First-principles data

1. TiFeCo4Si2 [P4/mmm]: DFT (r2SCAN) largest atomic magnetic moment 3.10 μ_B, μ<sub>0M</sub> 1.03 T, magnitude of the spin polarisation P at the Fermi energy 100 %, energetic preference for ferromagnetism over the lowest-lying alternative ordering 13 meV per magnetic atom
2. Co3 Os1 Tm2 [P6<sub>3</sub>/mmc, hexagonal]: revTPSS (remark: 4f moments left out; the magnetic order is undecided) largest atomic magnetic moment 0.78 μ_B, μ<sub>0M</sub> 0.00 T, magnitude of the spin polarisation P at the Fermi energy 0.00 %, energetic preference for ferromagnetism over the lowest-lying alternative ordering -4 meV per magnetic atom
3. Y2Co15Ga2 [R-3m]: DFT (r2SCAN) largest atomic magnetic moment 1.84 μ_B, μ<sub>0M</sub> 1.14 T, magnitude of the spin polarisation P at the Fermi energy 51 %, energetic preference for ferromagnetism over the lowest-lying alternative ordering 131 meV per magnetic atom
4. O32 V1 Zr15 [P1, triclinic]: r2SCAN0 (remark: the magnetic order is undecided) largest atomic magnetic moment 0.85 μ_B, μ<sub>0M</sub> 0.02 T
5. VMnCoGa [F-43m]: DFT (r2SCAN) largest atomic magnetic moment 2.23 μ_B, μ<sub>0M</sub> 0.00 T, magnitude of the spin polarisation P at the Fermi energy 95 % [measured: VMnCoGa (alloy, Fm-3m): saturation moment per atom = 0.0925 μB (5 K, magnetization)]
6. Fe2 Ga3 Mn4 [P-3m1, trigonal]: DFT (r2SCAN) largest atomic magnetic moment 3.49 μ_B, μ<sub>0M</sub> 1.80 T, magnitude of the spin polarisation P at the Fermi energy 35 %, energetic preference for ferromagnetism over the lowest-lying alternative ordering 20 meV per magnetic atom
7. Cr4 O32 P8 Ru1 Sn3 [Cm, monoclinic]: r2SCAN+U (remark: the magnetic order is undecided) largest atomic magnetic moment 3.00 μ_B, μ<sub>0M</sub> 0.29 T, magnitude of the spin polarisation P at the Fermi energy 100 %, energetic preference for ferromagnetism over the lowest-lying alternative ordering 1 meV per magnetic atom
8. Hf15 O32 W1 [P1, triclinic]: DFT (r2SCAN) (remark: the magnetic order is undecided) largest atomic magnetic moment 0.92 μ_B, μ<sub>0M</sub> 0.04 T, energetic preference for ferromagnetism over the lowest-lying alternative ordering 0.0 meV per magnetic atom